Mo2P3 (space group #187), +0.75% biaxial strain in the (0001) plane / HISS / density of states within about 0.2 eV of the Fermi level 0.131 states/eV per atom / energy relative to the unstrained cell 1.765 meV/atom / mean in-plane stress, positive in tension 2.471 GPa
PtAgCu2 (space group #65) / HSE (remark: without LO-TO splitting) / top optical phonon 224 cm-1
NaAuHPS4 (space group #1) / WC / hole mass (harmonic mean over directions) 1.070 m_e
InAl7N5AsP2 (space group #6) / r²SCAN (remark: without LO-TO splitting) / top optical phonon 726 cm-1
B2 RhZn / PET-MAD-S 1.6 (machine-learned potential) / volume 13 Å³/atom
ordered In0.75Ga0.25As (space group #115), +1.5% biaxial strain in the (110) plane / GGA-PBEsol / lowest optical phonon at the zone centre (negative if imaginary) 45.51 cm⁻¹
CdLaCuGa2 (space group I-4m2) / r²SCAN / density of states within about 0.2 eV of the Fermi level 0.372 states/eV per atom / Drude plasma energy (mean over directions) 5.411 eV / Drude plasma energy (in the basal plane) 5.031 eV / Drude plasma energy (along c) 6.100 eV / resistivity times mean free path, ρλ (mean over directions) 14.03 10⁻¹⁶ Ω m² / resistivity times mean free path, ρλ (in the basal plane) 16.11 10⁻¹⁶ Ω m²
Mg3BN3 (space group #123) / DFT-LDA / volume 10 Å³/atom; vs observed: Mg3BN3 (P63/mmc): volume = 12.46 Å³/atom (diffraction)
SrCuGe3 (space group I4mm) / MACE-MPA-0 (machine-learned potential) / lowest optical phonon at the zone centre (negative if imaginary) 73.35 cm⁻¹
NaLi2BrI2 (space group #139), at 4 GPa / AM05 (remark: without LO-TO splitting) / top optical phonon 227 cm-1
CsBeAs (space group #12) / r²SCAN / volume 29 Å³/atom
ordered Cd0.4Hg0.6Te (space group #160), -3% biaxial strain in the (0001) plane / Stillinger-Weber (force field) (remark: without LO-TO splitting) / top optical phonon 203 cm-1
ordered Mg0.5Cd0.25Zn0.25O (space group #160) / r2SCAN-L / hole mass (harmonic mean over directions) 1.207 m_e
RbLuO2 (space group P63/mmc) / r²SCAN (remark: without LO-TO splitting) / top optical phonon 501 cm-1
Mn2FeHf3Sb6 (space group #162) / LAK (remark: doubtful: it includes the strain energy of another functional's geometry) / energy of formation -0.2 eV/atom
B3N2P (space group #119), +0.75% biaxial strain in the (110) plane / GAM / energy relative to the unstrained cell 1.488 meV/atom / mean in-plane stress, positive in tension 4.632 GPa